formula & symmetry & case & method & calculated VBM–CBM gap [eV] & measured \\
\hline
Pb3O4 & P42/mbc & - & PBE & 1.13 & band gap 2.25 eV (red lead) \\
wurtz-stannite Cu$_2$CdSiS$_4$ & - & with r2SCAN cell and atomic positions & TASK & 2.18 & band gap 2.45 eV (wurtz-stannite, 300 K, indirect) \\
Na2Ti6O13 & C2/m & - & PBEsol & 3.07 & band gap 3.5 eV (powder) \\
monoclinic nickel diphosphide & - & - & PBE0 & 1.79 & band gap 0.73 eV (optical absorption edge at room temperature) \\